Crystal  Symmetry  System  Method  Remark  Highest phonon wavenumber at q = 0 (without LO–TO splitting) [cm^-1]  observed
ordered Cs0.5Li0.5I  #129  -1.5% uniaxial strain along [001]  GAM  without LO-TO splitting  325  -
WAlO4  #12  -0.5% biaxial strain in the (010) plane  DFT-PBEsol  without LO-TO splitting  885  -
HfS2  #166  -  vdW-DF  without LO-TO splitting  321  HfS2 (1T, P-3m1): highest zone-centre phonon 340.2 cm⁻¹ (300 K, Raman scattering)
PdCuAl2  #123  -  DFT-HSE06  without LO-TO splitting  303  -
ordered Hg0.75Zn0.25Te  #6  -  DFT-PBEsol  without LO-TO splitting  171  -
HgZn3Se2Te2  #156  +3% uniaxial strain along [11-20]  DFT-PBEsol  without LO-TO splitting  214  -
TiPt2S2Se4  #156  at 2 GPa  r2SCAN+D3(BJ)  without LO-TO splitting  335  -
Ba4BiAsO8  #65  -  MACE-MPA-0 (machine-learned potential)  without LO-TO splitting  605  -
GaNbF6  #225  -  N12  without LO-TO splitting  659  -
LaCu2Sn3  #191  on the lattice of LaCu2Ga3  DFT-r2SCAN  without LO-TO splitting  351  -
hexagonal GaTe  -  -  DFT (LDA)  without LO-TO splitting  291  GaTe (P63/mmc): highest zone-centre phonon 287 cm⁻¹ (by Raman spectroscopy, on a film)
TiAs2  #181  -  DFT-HSE06  without LO-TO splitting  253  -
PbHgBr2I2  #12  -  MACE-MPA-0+D3(BJ) (machine-learned potential)  without LO-TO splitting  128  -
Cu2Bi2O2SSe  #99  +2.4% uniaxial strain along [001]  r2SCAN+D3(BJ)  without LO-TO splitting  446  -
MgAgPdAu  Pmmm  -  PET-OMAD-S (machine-learned potential)  without LO-TO splitting  240  -
GeS2  #92  -  DFT-PBEsol  without LO-TO splitting  419  -
ZrIr2Pd  P4/mmm  -  PET-OMat-S (machine-learned potential)  without LO-TO splitting  202  -
Mg2Cd3SSe4  R3m  +1.5% biaxial strain in the (0001) plane  DFT-r2SCAN  without LO-TO splitting  324  -
K3HCl2  #164  -0.75% uniaxial strain along [11-20]  DFT-r2SCAN  without LO-TO splitting  633  -
D019 MoCo3  #194  -  DFT-PBEsol  without LO-TO splitting  303  -
V6Sn2O  #225  -  DFT-PBEsol  without LO-TO splitting  457  -
WIrTiAl  #216  -  optB88-vdW  without LO-TO splitting  308  -
LaScO3  #11  -  DFT-r2SCAN  without LO-TO splitting  608  -
SbF3  #40  at 0.5 GPa  HSE06+D3  without LO-TO splitting  587  -
PdCuSn2  Fm-3m  -  DFT-r2SCAN  without LO-TO splitting  104  -
SnO2  #12  -  PET-OMat-S (machine-learned potential)  without LO-TO splitting  702  SnO2 (rutile, P42/mnm): highest zone-centre phonon 782 cm⁻¹ (single crystal, B2g)
WCo3Si4  #146  -  DFT-HSE06  without LO-TO splitting  478  -
PdIn2  #140  -  DFT-r2SCAN  without LO-TO splitting  197  -
NaYRuH6  F-43m  -0.8% biaxial strain in the (111) plane  DFT-PBEsol  without LO-TO splitting  1850  -
Hg3SSe2  #36  -  DFT-r2SCAN  without LO-TO splitting  257  -
VNO2F6  #65  -  optPBE-vdW  without LO-TO splitting  2415  -
Ba2ScBiO6  #148  -  DFT-PBEsol  without LO-TO splitting  698  -